According to HSE06 hybrid DFT, Mg2Si5As8 in P-4 has a calculated smallest direct gap of 0.45 eV.
At the HSE06 hybrid DFT level, MgBeSi₂As₄ in I-4 shows a calculated smallest direct gap of 1.79 eV.
According to HSE06 hybrid DFT, ZnBeSe₂ in P-4m2 has a calculated smallest direct gap of 3.45 eV, a calculated band-gap energy (incl. SOC) of 3.31 eV, a density of 4.83 g/cm³ and an energy relative to competing phases of 33 meV per atom.
According to HSE06 hybrid DFT, ZrW₂N₄ in Pmc2₁ has a calculated smallest direct gap of 0.91 eV.
At the r2SCANh level, Zn3ZrTi2N6 in Cmc21 shows a calculated smallest direct gap of 2.63 eV, a calculated band-gap energy (incl. SOC) of 2.27 eV, a density of 5.80 g/cm³ and an energy relative to competing phases of 46 meV per atom.
At the HSE06 hybrid DFT level, ZnSi3P2 in I-4m2 shows a calculated smallest direct gap of 0.68 eV, a density of 3.01 g/cm³ and an energy relative to competing phases of 59 meV per atom.
At the HSE06 hybrid DFT level, RuSiSe in Pmn2₁ shows a calculated smallest direct gap of 1.53 eV and a calculated band-gap energy (incl. SOC) of 1.07 eV.
At the HSE06 hybrid DFT level, C-type Tm₂O₃ (remark: 4f levels left out) shows a calculated smallest direct gap of 5.65 eV. Experiment gives it a band gap of 5.4 eV (optical edge).
At the HSE06 hybrid DFT level, TlAcO₃ in P2₁/m shows a calculated smallest direct gap of 2.74 eV.
At the HSE06 hybrid DFT level, Mg₂AlTaO₆ in R3 shows a calculated smallest direct gap of 6.42 eV, a density of 5.84 g/cm³ and an energy relative to competing phases of 49 meV per atom.
According to HSE06 hybrid DFT, InSbS in C2/m has a calculated smallest direct gap of 1.89 eV and a calculated band-gap energy (incl. SOC) of 1.34 eV.
According to r2SCAN+D4, Ga₄O₃(AsO₄)₂ in P1 has a calculated smallest direct gap of 2.99 eV.
According to HSE06 hybrid DFT, K2Ba3Ta2W2O15 in P-3m1 has a calculated smallest direct gap of 4.71 eV.
According to HSE06 hybrid DFT, BSb in F-43m has a calculated smallest direct gap of 3.58 eV, a density of 6.17 g/cm³ and an energy relative to competing phases of 300 meV per atom.
At the HSE06 hybrid DFT level, Ta₂Fe₃AlSb in R3m shows a calculated smallest direct gap of 1.39 eV.
At the HSE06+D3 level, SbSiSe₃ in R-3 shows a calculated smallest direct gap of 0.82 eV, a density of 5.18 g/cm³ and an energy relative to competing phases of 35 meV per atom.
At the HSE06 hybrid DFT level, (B3P4H16)(BF4) in Cm shows a calculated smallest direct gap of 6.93 eV.
At the HSE06 hybrid DFT level, GaAl₃O₆ in Ia-3 shows a calculated smallest direct gap of 6.36 eV. Measurements on GaAl3O6 (alloy, R-3c) find a band gap of 7.88 eV (film, XPS energy-loss onset).
At the HSE06 hybrid DFT level, ZnSi₆C₆ in P-3m1 (without spin polarization) shows a calculated smallest direct gap of 2.06 eV and a density of 3.51 g/cm³.
According to HSE06 hybrid DFT, SiS₂ in I4₁22 has a calculated smallest direct gap of 4.07 eV, a density of 1.95 g/cm³ and an energy relative to competing phases of 39 meV per atom. Experimentally, SiS2 (Ibam) has a density of 2020 kg/m³ (298 K).
According to HSE06 hybrid DFT, Ge3As2Te3 in R3m has a calculated smallest direct gap of 0.49 eV.
According to HSE06 hybrid DFT, NO2F in Aea2 has a calculated smallest direct gap of 6.87 eV.
At the HSE06 hybrid DFT level, KCd₃InTe₅ in P2₁3 shows a calculated smallest direct gap of 2.41 eV, a density of 4.42 g/cm³ and an energy relative to competing phases of 122 meV per atom.
At the HSE06 hybrid DFT level, Al2CTe in Pna21 shows a calculated smallest direct gap of 2.24 eV.
At the r2SCAN+U level, Ag₂BiNi₂V₂O₈(AsO₄) in Cc shows a calculated smallest direct gap of 2.36 eV.
According to r2SCAN meta-GGA, Hf₂Zr₂Os₂PdPtSb₄ in R3m has a calculated smallest direct gap of 1.30 eV.
According to HSE06 hybrid DFT, trirutile Bi₂MgO₆ has a calculated smallest direct gap of 1.04 eV. As measured, it has an optical gap of 1.8 eV (at an unstated temperature, on a degenerate n-type polycrystal).
According to HSE06 hybrid DFT, C₄H₁₁NBr₂ in Pnma has a calculated smallest direct gap of 5.51 eV.
At the HSE06+D3 level, In₃Al₂BiSb₄ in R3m shows a calculated smallest direct gap of 0.78 eV, a density of 5.73 g/cm³ and an energy relative to competing phases of 43 meV per atom.
At the HSE06 hybrid DFT level, AlZrV₂O₆ in R3 shows a calculated smallest direct gap of 1.82 eV.
According to r2SCAN meta-GGA, KBa₂SrTi₂Ta₂O₁₂ in P6₃/mmc has a calculated smallest direct gap of 0.49 eV.
According to HSE06 hybrid DFT, Gd₂Si₂O₇ in P2₁/c has a calculated smallest direct gap of 6.43 eV and a calculated band-gap energy (incl. SOC) of 6.27 eV.